Calculated properties

1. ordered In0.25Al0.75P0.5As0.5 [P3m1]: r2SCAN+D3(BJ) volume 22.7 Å³ per atom
2. ordered GaSe0.25S0.75 [Pm]: PBEsol volume 22.8 Å³ per atom
3. RuTiO3 [R3c]: PBEsol volume 10.0 Å³ per atom
4. zinc telluride [P6422]: PET-MAD-S 1.6 (machine-learned potential) volume 26.0 Å³ per atom [observed: ZnTe (F-43m): volume = 28.08 Å³/atom (diffraction)]
5. AlB7N8 [Fmm2]: PBE+D3(BJ) volume 9.4 Å³ per atom
6. tetragonal SiS2 [I-42d]: PBEsol volume 21.7 Å³ per atom [observed: volume = 21.34 Å³/atom (diffraction)]
7. YIn4N5 [Immm]: PET-OMAD-S (machine-learned potential) volume 12.9 Å³ per atom
8. B3AlIn2N6 [P31m]: PBEsol volume 9.6 Å³ per atom
9. ordered Ta0.25Nb0.75O2 [Pmmm], biaxially strained by +2% in the (010) plane: PBE volume 12.4 Å³ per atom
10. GeHf2O6 [C222]: MACE-MPA-0 (machine-learned potential) volume 22.2 Å³ per atom
11. AlZn2Si [Fm-3m], 12 GPa: PBE volume 14.2 Å³ per atom
12. SnNbSr2O6 [P4/mmm]: PBEsol volume 13.9 Å³ per atom
13. CsCl-type CoTi: PBE (remark: doubtful) volume 13.1 Å³ per atom
14. rutile hafnium(IV) oxide [P42/mnm], biaxially strained by +0.8% in the (001) plane: rSCAN volume 12.5 Å³ per atom [observed: unstrained HfO2 (P21/c): volume = 11.53 Å³/atom (diffraction)]
15. SnCuInAg [Pm]: PBEsol volume 19.5 Å³ per atom
16. ZnSiPAs [P3m1]: PBEsol volume 20.3 Å³ per atom
17. Zn3Sc [P63/mmc]: PBE volume 16.6 Å³ per atom
18. PbBrI [F-43m], 4 GPa: PBE+D3(BJ) volume 33.0 Å³ per atom
19. Cd2AsCl [P3m1], -1% uniaxial strain parallel to [0001]: PW91 volume 30.8 Å³ per atom
20. FeNa4O3 [Cc], NSP calculation: PBEsol volume 14.4 Å³ per atom [observed: FeNa4O3 (Cc): volume = 14.99 Å³/atom (diffraction)]
21. ordered Sn0.375Si0.125Ge0.5 [R3], biaxially strained by -1% in the (0001) plane: PBEsol volume 22.8 Å³ per atom
22. ordered Cd0.5Zn0.5Sc2O4 [F-43m], 20 GPa: PBEsol volume 11.1 Å³ per atom
23. vanadium(III) nitride [P63/mmc], biaxially strained by +0.5% in the (0001) plane: GFN1-xTB (tight binding) volume 8.2 Å³ per atom [observed: unstrained VN (Fm-3m): volume = 8.79 Å³/atom (diffraction)]
24. Al3As2Sb [I-4m2]: LDA volume 24.2 Å³ per atom